Calculated properties

Calculations on Ga5AlP6 in #21 with r²SCAN (remark: without LO-TO splitting) yield a top zone-centre optical mode of 448 cm-1.
With PBE+D3(BJ), we obtain for ordered In0.25Ga0.75S in #156 (under uniaxial strain of -3% in the [1-100] direction) a lattice parameter along the a axis of 3.594 angstrom, a cell parameter along the c axis of 15.69 angstrom, a volumetric mass density of 4.197 g/cm3, a mean nearest-neighbour distance of 2.381 angstrom, a shortest bond length from Ga to its first coordination sphere of 2.347 angstrom and a longest Ga–X distance (X = first-shell neighbor) of 2.616 angstrom.
Calculations on W2MoO9 in #65 (+3% biaxial strain in (100), no Poisson relaxation) with MACE-MPA-0 (machine-learned potential) yield a strain energy of 35.75 meV/atom and a mean biaxial stress (tension positive) of 11.39 GPa.
With LDA (VWN), we obtain for ordered Zr0.75Ti0.25N in #123 (biaxially strained by -0.75% in the (001) plane) an average DOS within approximately ±0.2 eV of the Fermi level of 0.378 states/eV per atom.
Calculations on plumbous oxide in #31 with rev-vdW-DF2 yield a theoretical lowest direct band-gap energy E_dir of 1.831 eV. When PbO (P4/nmm) is measured, the smallest direct gap is 2.84 eV (300 K, optical absorption).
With r2SCAN+D4, we obtain for ordered AlSe0.75S0.25 in #156 a hole effective mass (harmonic mean over directions) of 0.490 m0.
Calculations on CuCrS2 in R3m (+2% biaxial strain in the (0001) plane) with PBEsol+U yield a highest spin magnetic moment among all atomic sites of 3.176 Bohr magnetons. Measurements on unstrained CuCrS2 (R3m) find an ordered moment of 2.37 μB (for Cr, by neutron diffraction).
With SevenNet-l3i5 (machine-learned potential), we obtain for NbMnCoIn in #216 (remark: without LO-TO splitting) a top zone-centre optical mode of 220 cm-1.
With DFT-LDA, we obtain for ordered Sn0.5Ge0.5O in #74 a theoretical energy band gap of 0.39 eV.
With SevenNet-0 (machine-learned potential), we obtain for ordered Cd0.4Mg0.4Zn0.2Te in #160 a bulk modulus B of 37 GPa.
With PET-OMat-S (machine-learned potential), we obtain for ordered In0.5Ga1.5O3 in #146 a mean atomic volume of 10.8 A^3/atom.
Calculations on Mn5Fe3 in #139 with MACE-MPA-0 (machine-learned potential) yield a mean atomic volume of 10.8 A^3/atom.
With GGA-PBE, we obtain for gamma-lithium orthoarsenate (biaxially strained by -1.5% in the (001) plane) a longest As–X distance (X = first-shell neighbor) of 1.728 angstrom and a strain along the (001) plane normal of 1.167 %.
With PBE+D3(BJ), we obtain for antimony(III) selenide in #58 a formation energy of -0.23 eV per atom. Experiment gives Sb2Se3 (phase not stated) a formation enthalpy of -133 kJ/mol (298.15 K, derived from enthalpy of mixing at 935 K, liquid mixing calorimetry).
Calculations on Li4BaMgSi2 in #25 (biaxially strained by -3.6% in the (100) plane) with MACE-MPA-0 (machine-learned potential) (remark: doubtful: it relaxed to a cell whose proportions differ from the given one's by over 8%) yield a strain energy of 8.827 meV/atom and a mean biaxial stress (tension positive) of -1.980 GPa.
Calculations on Li4In2GaBi in #166 with MACE-MPA-0 (machine-learned potential) yield a formation energy of -0.30 eV per atom.
With r²SCAN, we obtain for ordered Hg0.5Zn0.5 in #123 an average DOS within approximately ±0.2 eV of the Fermi level of 0.267 states/eV per atom, a C11 of 55.56 GPa, a C12 of 43.46 GPa, a C13 of 45.95 GPa, a C33 of 175.8 GPa and a C44 of 16.68 GPa.
Calculations on SnPbSi4Ge6 in #6 (-4.5% biaxial strain in (010), no Poisson relaxation) with r²SCAN yield a mean nearest-neighbour distance of 2.348 angstrom, a shortest bond length from Ge to its first coordination sphere of 2.318 angstrom and a longest Ge–X distance (X = first-shell neighbor) of 2.617 angstrom.
Calculations on wurtzite cadmium(II) sulfide in #186 (under uniaxial strain of -1.2% in the [0001] direction) with HSE06@PBE yield a theoretical lowest direct band-gap energy E_dir of 2.172 eV. Experiment gives unstrained CdS (greenockite, P63mc) a band gap of 2.4 eV.
With GGA-PBEsol, we obtain for MgB12C2 in #166 (remark: doubtful) a cell parameter along the c axis of 12.81 angstrom and a ⟨d⟩ from the Mg site to its 2 NNs of 1.937 angstrom.
Calculations on Fe3GaBi in #166 (biaxially strained by +0.8% in the (0001) plane) with GGA-PBE yield a mean atomic volume of 15.6 A^3/atom.
Calculations on SnPtS2Se2 in #156 with HSE06@PBE yield a theoretical energy band gap of 0.81 eV.
Calculations on CoCuAl2 in #123 (at p = 10 GPa) with GGA-PBEsol yield an average DOS within approximately ±0.2 eV of the Fermi level of 0.448 states/eV per atom.
Calculations on Ag3In3Sn2 in #25 with r²SCAN yield a mean atomic volume of 23.3 A^3/atom.